Tl [P6₃/mmc, No. 194], (112̄0) face, 6.9-Å-thick slab; WC; work function: 3.75 eV [experimental value: Tl (hcp, P63/mmc): work function 3.76 eV (photoelectric)]
cubic AlSb, (1 1 0) face, 11.0-Å-thick slab; r2SCAN; ionization potential (IP): 5.08 eV [experimental value: ionisation energy 5.22 eV ((110) face)]
ZnCd₃MgTe₅ [R3m, No. 160], (112̄0) face, 4.5-Å-thick slab; PBEsol; calculated direct gap E_g,dir: 2.195 eV
HfGeO4 [P2/c]; PBEsol; m_e*: 0.55 m₀
MoTa [Cmmm, No. 65]; PBE; calculated energy gap: 0.00 eV
zinc-blende CdSe [F-43m]; optB88-vdW; VRH shear modulus G: 13.19 GPa; VRH-averaged elastic modulus E: 36.15 GPa; elastic stiffness constant C11: 56.44 GPa; elastic stiffness constant C12: 41.52 GPa; elastic stiffness constant C44: 19.32 GPa; maximum zone-centre vibrational frequency of the computational cell: 174.6 cm⁻¹ [experimental value: CdSe (F-43m): Young's modulus 53 GPa (film, on GaSb (211)B substrate, nanoindentation); CdSe (P63mc): shear modulus 15.29 GPa (polycrystal, 295 K, from pulse-echo speeds of sound)]
NbTaC₂ [P6̄m2, No. 187], (112̄0) face, 9.2-Å-thick slab; PBE; work function: 4.03 eV
In₃Au₃ZrHf [Fmm2, No. 42]; PET-MAD-S 1.6 (machine-learned potential); VRH shear modulus G: 32.03 GPa; VRH-averaged elastic modulus E: 87.12 GPa; maximum zone-centre vibrational frequency of the computational cell: 204.8 cm⁻¹; enthalpy of mixing ΔH_mix from the P4̄m2 end members Zr₂Au₃In₃ and Hf₂Au₃In₃: -2.290 meV per atom
AlSc₂YO₆ [R3, No. 146]; LDA; ΔH_f: -3.70 eV atom⁻¹
beta-TaNO [P21/c]; LDA; lattice constant a: 4.929 angstrom; length of lattice vector b: 5.003 angstrom; c-axis lattice parameter: 5.150 angstrom; D_calc: 11.20 g/cc; mean nearest-neighbour (NN) spacing: 2.014 angstrom; β (conventional cell): 99.88 deg [experimental value: a = 4.967, b = 5.035, c = 5.183 Å (baddeleyite (monoclinic), 300 K, powder XRD, on the paper's own axes)]
SnSi₇C₈ [Cm, No. 8], C-site N (site 5 of 8), 12.5% N doping; r2SCAN; lattice constant a: 21.15 angstrom; length of lattice vector b: 3.132 angstrom; c-axis lattice parameter: 5.442 angstrom; average nearest-neighbor distance at the 4-coordinate dopant site: 1.961 angstrom; volume change per atom: -0.596 %
Hf2SSe3 [P-3m1], sheet, 2 layers; PBE+D3(BJ); electron affinity: 5.11 eV
TaTiC₂ [R3̄m, No. 166]; PBEsol; density of states within about 0.2 eV of the Fermi energy: 0.290 states/eV per atom
AuAsO₄ [C2/c, No. 15], neutral vacant Au site, supercell of 36 atoms; PBE; mean radial displacement of the defect's first coordination shell (positive outward): -0.165 angstrom; largest host-atom relaxation distance: 0.535 angstrom
CoPd [P-6m2], (11-20) surface, 4.0 Å film; PBEsol; surface formation energy: 2.20 J m⁻²
WSeS [P-1], P substituting for Se (site 1 of 2), 1 in 8; rev-vdW-DF2 (remark: doubtful: it includes the strain energy of another functional's geometry); energy of substitution: 1.18 eV
black As, freestanding sheet, 2-layer; PBE+D3(BJ); ionization potential (IP): 4.16 eV
Sr2HfZrO6 [P21/c]; MACE-MPA-0 (machine-learned potential); volume: 14.1 Å³/atom
Mg₄TeSe₃ [R3m, No. 160], Se-site As (site 1 of 3), biaxially strained by -3% in the ordered crystal's own (0001) plane, 1 out of 12; SevenNet-l3i5 (machine-learned potential); energy of substitution: 1.84 eV
InBiMnTe₄ [R3m, No. 160]; PBE+D3(BJ); magnetic moment: 0.66 μ_B/atom
Ti₃SrBa₂O₉ [P4mm, No. 99], neutral vacant O site (site 4 of 6), 30-atom cell, chemical potentials of the pure elements; PBEsol; formation energy: 5.19 eV
TiAu2 [I4/mmm], (001) surface, 16.9 Å film; PBE; magnetic moment: 0.20 μ_B/atom
GaZnScO₄ [R3m, No. 160]; MACE-MPA-0 (machine-learned potential); volume: 12.1 Å³/atom
InB₂P₃ [Imm2, No. 44], (1 0 0) face, 5.1-Å-thick slab; PET-OMAD-S (machine-learned potential); surface formation energy: 1.06 J m⁻²